Calculated properties

PET-OMat-S (machine-learned potential) predicts that NiPdZr₂ (space group #123) has a volume of 17.6 Å³/atom.
PET-OMAD-S (machine-learned potential) gives N₂VW (space group #44) (biaxially strained by +2% in the (010) plane) a volume of 9.5 Å³/atom.
r2SCAN meta-GGA gives chalcopyrite As₂MgSi a volume of 23.4 Å³/atom.
Measurements on BaZnOS (Cmcm) find a volume of 19.47 Å³/atom (240 K, diffraction). DFT (PBEsol) predicts that BaZnOS (space group Cmcm) has a volume of 18.9 Å³/atom.
DFT (PBE) gives C₂Ni₁₃Y₃ (space group #191) a volume of 12.7 Å³/atom.
Experimentally, O5TaV (Pnma) at ambient pressure has a volume of 16.19 Å³/atom (diffraction). PET-OMat-S+D3(BJ) (machine-learned potential) predicts that O₅TaV (space group #107) (at a pressure of 20 GPa) has a volume of 14.4 Å³/atom.
DFT (PBEsol) gives AlAsGa₂Sb₄ (space group #115) a volume of 30.0 Å³/atom.
In the lab, Ti3C2Si (P63/mmc) shows a volume of 11.89 Å³/atom (diffraction). DFT (PBEsol) gives Ti3C2Si (space group P63/mmc) a volume of 11.7 Å³/atom.
DFT-LDA predicts that Ge₂SbScTe₅ (space group #156) has a volume of 27.2 Å³/atom.
PET-OMat-S (machine-learned potential) predicts that AuInPdPt (space group #25) (biaxially strained by -0.5% in the (001) plane) has a volume of 17.2 Å³/atom.
DFT (PBEsol) gives Al₂CuPt (space group #156) a volume of 14.5 Å³/atom.
DFT (PBEsol) predicts that Hf₂O₈TiZr (space group #65) (biaxially strained by +2.4% in the (010) plane) has a volume of 12.4 Å³/atom.
Measurements on O3SnSr (Pnma) find a volume of 13.13 Å³/atom (diffraction). DFT (PBEsol) gives cubic O₃SnSr a volume of 13.4 Å³/atom.
DFT-LDA predicts that Ge₃N₄ (space group #159) (biaxially strained by -0.5% in the (0001) plane) has a volume of 12.1 Å³/atom.
In the lab, unstrained AgF (Fm-3m) shows a volume of 14.89 Å³/atom (diffraction). DFT-LDA predicts that rock-salt AgF (space group #225) (uniaxial [001] strain of +2.4%) has a volume of 13.8 Å³/atom.
DFT-LDA predicts that HfSe₄Zr (space group #119) has a volume of 24.4 Å³/atom.
PET-OMat-S (machine-learned potential) gives CsS₃Ta (space group #186) (biaxially strained by -1% in the (0001) plane) a volume of 29.5 Å³/atom.
In the lab, unstrained SZn (8-layer polytype, P63mc) shows a volume of 19.71 Å³/atom (diffraction). DFT (PBE) predicts that SZn (space group #156) (biaxially strained by -1.2% in the (0001) plane) has a volume of 19.8 Å³/atom.
In experiments on NbTe2 (C2/m), the volume is 26.20 Å³/atom (diffraction). vdW-DF-C09 gives 1T-NbTe2 (space group P-3m1) a volume of 26.3 Å³/atom.
Measurements on unstrained BaSe3 (P-421m) find a volume of 28.15 Å³/atom (diffraction). DFT (PBEsol) gives BaSe₃ (space group #113) (uniaxial [100] strain of +1.5%) a volume of 27.1 Å³/atom.
MACE-MPA-0 (machine-learned potential) predicts that N₃Nb₂Ti (space group #139) has a volume of 10.5 Å³/atom.
CHGNet 0.3.0 (machine-learned potential) gives MnRuO3 (space group R3c) a volume of 11.0 Å³/atom.
r2SCAN meta-GGA predicts that MgO₂Zn (space group #160) (biaxially strained by +2.4% in the (0001) plane) has a volume of 12.2 Å³/atom.
rigid-ion Morse (force field) gives MgO₃Zn₂ (space group #119) a volume of 11.8 Å³/atom.
DFT-LDA gives BrIn₂P (space group #187) a volume of 31.8 Å³/atom.
Experiment gives unstrained NiSi2 (Fm-3m) a volume of 13.17 Å³/atom (diffraction). BLYP predicts that fluorite-type NiSi₂ (biaxially strained by +2% in the (001) plane) has a volume of 14.5 Å³/atom.
MACE-MPA-0 (machine-learned potential) predicts that C₅GeSi₂ (space group #8) has a volume of 9.7 Å³/atom.
MACE-MPA-0+D3(BJ) (machine-learned potential) gives Pt₂S₃Se (space group #156) a volume of 19.7 Å³/atom.
optB88-vdW predicts that MoReS₄ (space group #187) (at a pressure of 6 GPa) has a volume of 16.7 Å³/atom.
PET-OMat-S (machine-learned potential) predicts that K₂OSe (space group #186) (uniaxial [0001] strain of +0.8%) has a volume of 27.1 Å³/atom.
In experiments on unstrained C (Fd-3m), the volume is 5.67 Å³/atom (313 K, diffraction). DFT (PBE) predicts that C (space group #227) (biaxially strained by -0.75% in the (111) plane) has a volume of 5.6 Å³/atom.
MACE-MPA-0 (machine-learned potential) gives O₆Pb₂SnTi (space group #25) a volume of 13.7 Å³/atom.